{"formula": "WMo2SnTe8", "sg": "Pm", "case": "P substituting for Te (site 8 of 8), 1 in 16", "xc": "MACE-MPA-0 (machine-learned potential)", "remark": "doubtful: it includes the strain energy of another functional's geometry", "substitution energy [eV]": 0.4}
{"formula": "TeSe(100) slab", "sg": "C2, monoclinic", "case": "16.7 Å film", "xc": "DFT-PBEsol", "remark": "doubtful: the gap is so narrow that the bands may be crossed or inverted", "calculated smallest direct gap [eV]": 0.395, "experiment": "bulk Se0.5Te0.5 (alloy, P3121): optical gap 0.75 eV (approximate, nominal composition, optical absorption)"}
{"formula": "CdZnBr4", "sg": "C2/m", "case": "sheet, 1 layer", "xc": "PBE+D3(BJ)", "formation enthalpy [eV/atom]": -1.0}
{"formula": "SiC (silicon carbide)", "sg": "Cm, monoclinic", "xc": "DFT-PBE", "a [angstrom]": 10.99, "length of lattice vector b [angstrom]": 2.805, "lattice constant c [angstrom]": 4.546, "density [g/cm^3]": 3.130, "average nearest-neighbor distance ⟨dNN⟩ [angstrom]": 1.753, "angle between the a and c axes of the conventional cell [deg]": 114.4, "experiment": "SiC (phase not stated): density 3.2 g/cm³ (fibre)"}
{"formula": "CuPt-ordered InGaAs2", "sg": "R3m", "case": "Sn substituting for In, 1 in 7", "xc": "DFT-r2SCAN", "a [angstrom]": 4.176, "lattice constant c [angstrom]": 20.57, "average distance from the dopant site to its 4 nearest neighbors [angstrom]": 2.630, "relative variation of the volume per atom [%]": 1.061}
{"formula": "3R-WS2", "sg": "R3m", "case": "sheet, 5 layers", "xc": "PBE+D3(BJ)", "remark": "doubtful", "valence band maximum below the vacuum level [eV]": 4.8, "experiment": "WS2 (R3m): ionisation energy 5.74 eV (film, 1 layer)"}
{"formula": "rock-salt scandium phosphide", "sg": "Fm-3m, cubic", "case": "neutral Sc vacancy defect (Vac_Sc), 32-atom cell, Sc-rich", "xc": "PET-OMat-S (machine-learned potential)", "E_form [eV]": 6.1}
{"formula": "W₂Te₃S", "case": "sheet", "xc": "RPBE", "remark": "doubtful: it includes the strain energy of another functional's geometry", "formation enthalpy [eV/atom]": -0.2}